Gd2NiGe2 [No. 12] | DFT (r2SCAN) | formation enthalpy: -0.84 eV/atom
ReGeAs [No. 11] | DFT (r2SCAN) | total magnetic moment per atom: 0.00 μB/atom
TlBa2TaO6 [No. 225] | DD-r²SCANH with spin-orbit coupling | energy by which the lowest direct gap exceeds the band gap with the DD-r2SCANH functional: 0.39 eV
AuBP2 [P42/ncm] | DFT (r2SCAN) | formation enthalpy: -0.31 eV/atom
CaNi3P2 [No. 164] | DFT (r2SCAN) | formation enthalpy: -0.76 eV/atom
Na2BaO2 [No. 122] | hybrid DFT (HSE06) | calculated VBM–CBM gap: 3.32 eV
LiZnPS4 [P-42c], start: r²SCAN | GW (G0W0@r²SCAN) | calculated VBM–CBM gap: 4.47 eV [experiment: LiZnPS4 (I-4): optical gap 3.38 eV (at an unstated temperature)]
B2Se3Cl3 [No. 175] | hybrid DFT (HSE06) | calculated minimum vertical gap between the valence and conduction bands: 2.46 eV
FeGeN2 [No. 33] | DFT (r2SCAN) | maximum atomic magnetic moment μ_max: 3.09 Bohr magnetons | saturation magnetisation μ_0M_s: 0.00 T | magnetic energy difference ΔE = E_other − EFM (lowest-energy other order): -124 meV per magnetic atom
ZnNiMn2O6 [No. 146] | DFT (PBE) | maximum atomic magnetic moment μ_max: 2.37 Bohr magnetons | saturation magnetisation μ_0M_s: 0.48 T | magnetic energy difference ΔE = E_other − EFM (lowest-energy other order): -114 meV per magnetic atom
MnCoNi2B4 [No. 25] | DFT (r2SCAN) | maximum atomic magnetic moment μ_max: 2.15 Bohr magnetons | saturation magnetisation μ_0M_s: 0.43 T | absolute spin polarisation at the Fermi level: 9 % | magnetic energy difference ΔE = E_other − EFM (lowest-energy other order): 5 meV per magnetic atom
FeCo2Pd [No. 82] | DFT (r2SCAN) | total magnetic moment per atom: 1.76 μB/atom
KOH [No. 160] | r²SCAN+rVV10 | formation enthalpy: -1.43 eV/atom [experiment: KOH (P21/m): formation enthalpy -425.85 kJ/mol (298 K)]
HgCl [No. 33] | hybrid DFT (HSE06) | calculated minimum vertical gap between the valence and conduction bands: 3.57 eV
CrFeNi2 [I4/mmm] | DFT (r2SCAN) | formation enthalpy: 0.00 eV/atom
KInS2 [I4/mcm] | HSEsol | volume per atom: 24.7 Å3/atom [experiment: KInS2 (C2/c): volume 27.91 Å³/atom (diffraction)]
LiYTl [No. 194] | DFT (r2SCAN) | density ρ: 7.01 g/cc | energy relative to the most stable decomposition products: -9 meV per atom | energy of cohesion: 3.00 eV/atom | N(EF): 0.36 per eV per atom
NaCeSi2N4 [No. 82] | DFT (PBE) | maximum atomic magnetic moment μ_max: 0.93 Bohr magnetons | saturation magnetisation μ_0M_s: 0.12 T | magnetic energy difference ΔE = E_other − EFM (lowest-energy other order): 1 meV per magnetic atom
TiBe [Pm-3m] | r²SCAN+rVV10 | calculated VBM–CBM gap: 0.00 eV
LiScC [No. 62] | hybrid DFT (HSE06) | calculated minimum vertical gap between the valence and conduction bands: 1.11 eV | density ρ: 3.14 g/cc | energy relative to the most stable decomposition products: 141 meV per atom
Zn(OH)2·H2O [No. 33] | r²SCAN+rVV10 | volume per atom: 7.4 Å3/atom
KCrVO6 [No. 4] | r²SCAN+U | calculated VBM–CBM gap: 2.51 eV
BaMn3O4 [No. 11] | r²SCAN+U | energy relative to the most stable decomposition products: 62 meV per atom
PbSO4 [No. 40] | r²SCAN+rVV10 | calculated VBM–CBM gap: 4.60 eV